Simulation summary

GW (G0W0 from r2SCAN) run on orthorhombic tin(II) selenide [Pnma, No. 62], under uniaxial strain of -0.8% in the [100] direction finished: calculated energy band gap = 1.06 eV; vs experiment: unstrained SnSe (orthorhombic GeS type, Pnma): band gap 0.9 eV
DFT-HSE06 run on trigonal Al8P4As3Sb [P3m1, No. 156] finished: conduction-band effective mass = 0.38 m₀